DFT results

formula  space group  case  theory  result  expt.
BaCaLa2Rh  P4/mmm  -  optB88-vdW  second-order elastic constant C33 65.90 GPa; second-order elastic constant C44 13.85 GPa; Poisson's ratio νH in the Hill approximation 0.305; longitudinal sound speed in the polycrystalline material 3.526 km/s; transverse sound velocity vt of the polycrystalline aggregate 1.867 km/s; elastic-constant Debye temperature TD 186.1 K  -
VFe₄AlSn₂  R-3m, #166  -  DFT (PBEsol)  second-order elastic constant C33 335.6 GPa; second-order elastic constant C44 101.9 GPa; Poisson's ratio νH in the Hill approximation 0.285; longitudinal sound speed in the polycrystalline material 6.290 km/s; transverse sound velocity vt of the polycrystalline aggregate 3.447 km/s; elastic-constant Debye temperature TD 488.9 K  -
Na₂TlBiBr₆  R3, #146  -  DFT (PBEsol)  second-order elastic constant C33 21.30 GPa; second-order elastic constant C44 6.79 GPa; Γ-point frequency of the computational cell's topmost phonon branch 158.9 cm^-1; Poisson's ratio νH in the Hill approximation 0.360; longitudinal sound speed in the polycrystalline material 2.208 km/s; transverse sound velocity vt of the polycrystalline aggregate 1.033 km/s  -
In₄NAs₂Bi  R3m, #160  -  DFT (PBEsol)  second-order elastic constant C33 101.2 GPa; second-order elastic constant C44 14.91 GPa; Poisson's ratio νH in the Hill approximation 0.359; longitudinal sound speed in the polycrystalline material 3.437 km/s; transverse sound velocity vt of the polycrystalline aggregate 1.613 km/s; elastic-constant Debye temperature TD 180.7 K  -
Sc₂PtGa₃  P3m1, #156  -  DFT (PBEsol)  second-order elastic constant C33 91.47 GPa; second-order elastic constant C44 61.06 GPa; Poisson's ratio νH in the Hill approximation 0.295; longitudinal sound speed in the polycrystalline material 4.512 km/s; transverse sound velocity vt of the polycrystalline aggregate 2.434 km/s; elastic-constant Debye temperature TD 312.3 K  -
V₂MoSi  P4₂/mmc, #131  -  DFT (PBEsol)  second-order elastic constant C33 431.6 GPa; second-order elastic constant C44 113.2 GPa; Poisson's ratio νH in the Hill approximation 0.267; longitudinal sound speed in the polycrystalline material 7.498 km/s; transverse sound velocity vt of the polycrystalline aggregate 4.226 km/s; elastic-constant Debye temperature TD 592.2 K  -
LuGe₂NbO₈  I-4, #82  -  DFT (PBEsol)  second-order elastic constant C33 286.8 GPa; second-order elastic constant C44 59.98 GPa; Poisson's ratio νH in the Hill approximation 0.333; longitudinal sound speed in the polycrystalline material 6.621 km/s; transverse sound velocity vt of the polycrystalline aggregate 3.312 km/s; elastic-constant Debye temperature TD 507.4 K  -
Cd₂GeSe₄  I-42m, #121  -  DFT (PBEsol)  second-order elastic constant C33 38.32 GPa; second-order elastic constant C44 20.72 GPa; Poisson's ratio νH in the Hill approximation 0.301; longitudinal sound speed in the polycrystalline material 2.966 km/s; transverse sound velocity vt of the polycrystalline aggregate 1.581 km/s; elastic-constant Debye temperature TD 174.1 K  -
NaSrTlCl₆  P312, #149  -  DFT (PBEsol)  second-order elastic constant C33 19.00 GPa; second-order elastic constant C44 5.58 GPa; Poisson's ratio νH in the Hill approximation 0.342; longitudinal sound speed in the polycrystalline material 2.708 km/s; transverse sound velocity vt of the polycrystalline aggregate 1.328 km/s; elastic-constant Debye temperature TD 144.8 K  -
Hf2OS  P63/mmc  -  DFT (PBEsol)  second-order elastic constant C33 275.7 GPa; second-order elastic constant C44 117.8 GPa; Poisson's ratio νH in the Hill approximation 0.289; longitudinal sound speed in the polycrystalline material 5.070 km/s; transverse sound velocity vt of the polycrystalline aggregate 2.763 km/s; elastic-constant Debye temperature TD 381.9 K  -
WC-type NbN  P-6m2  at 5 GPa  DFT (PBEsol)  second-order elastic constant C33 845.4 GPa; second-order elastic constant C44 246.2 GPa; Poisson's ratio νH in the Hill approximation 0.230; longitudinal sound speed in the polycrystalline material 8.940 km/s; transverse sound velocity vt of the polycrystalline aggregate 5.295 km/s; elastic-constant Debye temperature TD 797.6 K  NbN (hexagonal epsilon-NbN, P63/mmc) at ambient pressure: Poisson's ratio 0.272 (ceramic, 300 K, ultrasonic interferometry), longitudinal speed of sound 8.77 km/s (ceramic, 300 K, ultrasonic interferometry), transverse speed of sound 4.91 km/s (ceramic, 300 K, ultrasonic interferometry), Debye temperature 738 K (ceramic, 300 K, from elastic constants, ultrasonic interferometry)
Ag2CdSe4  I41/a  -  DFT (PBEsol)  second-order elastic constant C33 100.2 GPa; second-order elastic constant C44 11.83 GPa; Poisson's ratio νH in the Hill approximation 0.399; longitudinal sound speed in the polycrystalline material 3.243 km/s; transverse sound velocity vt of the polycrystalline aggregate 1.328 km/s; elastic-constant Debye temperature TD 159.3 K  -
Ni₃In₂Bi  P6/mmm, #191  -  DFT (PBEsol)  second-order elastic constant C33 195.3 GPa; second-order elastic constant C44 50.31 GPa; Poisson's ratio νH in the Hill approximation 0.331; longitudinal sound speed in the polycrystalline material 4.214 km/s; transverse sound velocity vt of the polycrystalline aggregate 2.119 km/s; elastic-constant Debye temperature TD 273.3 K  -
CaCdSe₂  R-3m, #166  -  AM05  second-order elastic constant C33 88.06 GPa; second-order elastic constant C44 32.26 GPa; Poisson's ratio νH in the Hill approximation 0.284; longitudinal sound speed in the polycrystalline material 4.310 km/s; transverse sound velocity vt of the polycrystalline aggregate 2.367 km/s; elastic-constant Debye temperature TD 271.9 K  -
Ca₂MgSi₃  R-3m, #166  -  DFT (PBEsol)  second-order elastic constant C33 157.6 GPa; second-order elastic constant C44 38.90 GPa; unscreened plasma energy averaged over polarisation directions 5.434 eV; ħω_p,ab 6.296 eV; ħω_p,c 3.049 eV; ρ0λ averaged over transport directions 14.96 10⁻¹⁶ Ω m²  -
W4Pt  R-3m  -  DFT (PBEsol)  second-order elastic constant C33 574.0 GPa; second-order elastic constant C44 94.47 GPa; unscreened plasma energy averaged over polarisation directions 4.834 eV; ħω_p,ab 4.327 eV; ħω_p,c 5.715 eV; ρ0λ averaged over transport directions 9.459 10⁻¹⁶ Ω m²  -